Calculated properties

When C$_{10}$H$_{8}$Br$_{2}$Cl$_{2}$N$_{2}$Pd (P$\bar{1}$) is calculated with rVV10, the a-axis lattice constant is 5.279 Å, the unit-cell edge length b is 7.105 Å, the unit-cell parameter c is 9.494 Å, the mass density is 2.392 g/cc and the avg. NN distance r$_{NN}$ is 1.338 Å. Measurements on it find a = 5.465, b = 6.96, c = 9.592 Å (150 K, X-ray diffraction, on the paper's own axes).
We ran hybrid DFT (HSE06) on wolframite-type zinc tungstate and found that its a-axis lattice constant is 4.704 Å, its unit-cell edge length b is 5.744 Å, its unit-cell parameter c is 4.930 Å, its mass density is 7.810 g/cc, its avg. NN distance r$_{NN}$ is 1.870 Å and its interaxial angle β in the conventional cell is 90.79 °. As measured, ZnWO4 (P2/c) has a = 4.693, b = 5.721, c = 4.928 Å (diffraction, on the paper's own axes) and a density of 7.872 g/cm³ (wolframite, 298 K, X-ray diffraction).
When nitrogen (P6$_{3}$/mmc) (pressure: 0.5 GPa) is calculated with HSE06+D3, the a-axis lattice constant is 3.542 Å, the mass density is 1.179 g/cc, the avg. NN distance r$_{NN}$ is 1.102 Å, the smallest first-neighbour distance of nitrogen is 1.102 Å and the maximum distance from N to its first-shell neighbors is 1.102 Å. Measurements on N2 (β, P63/mmc) at ambient pressure find a = 4.03, c = 6.57 Å. Measurements on N2 (β, hcp, P63/mmc) at ambient pressure find a density of 0.982 g/cm³ (45 K, X-ray diffraction).
When Al7 Nb2 Ni2 Ta1 (Cm) (pressure: 16 GPa) is calculated with DFT (r2SCAN), the a-axis lattice constant is 13.15 Å, the unit-cell edge length b is 5.245 Å, the unit-cell parameter c is 4.770 Å, the mass density is 6.810 g/cc, the avg. NN distance r$_{NN}$ is 2.582 Å and the smallest first-neighbour distance of tantalum is 2.626 Å.
We ran DFT (r2SCAN) on In4SiO8 (C2/m) and found that its a-axis lattice constant is 13.23 Å, its unit-cell edge length b is 3.191 Å, its unit-cell parameter c is 10.10 Å, its mass density is 6.040 g/cc, its avg. NN distance r$_{NN}$ is 1.965 Å and its interaxial angle β in the conventional cell is 127.5 °.
We ran DFT (r2SCAN) on Bi1 Ca2 O6 Sn1 (R3) and found that its a-axis lattice constant is 5.744 Å, its unit-cell parameter c is 14.66 Å, its mass density is 5.992 g/cc and its avg. NN distance r$_{NN}$ is 2.145 Å.
We ran DFT (r2SCAN) on CsRbK2Sr4Bi4 (I4mm) (-1.6% biaxial strain in the (001) plane) and found that its a-axis lattice constant is 7.986 Å, its unit-cell parameter c is 17.68 Å, its mass density is 4.368 g/cc, its avg. NN distance r$_{NN}$ is 3.475 Å, its smallest first-neighbour distance of potassium is 3.661 Å and its maximum distance from K to its first-shell neighbors is 3.661 Å.
When C1 P2 S3 Y6 (C2/m) is calculated with DFT (r2SCAN), the a-axis lattice constant is 17.07 Å, the unit-cell edge length b is 3.876 Å, the unit-cell parameter c is 7.880 Å, the mass density is 4.611 g/cc, the avg. NN distance r$_{NN}$ is 2.673 Å and the interaxial angle β in the conventional cell is 103.6 °.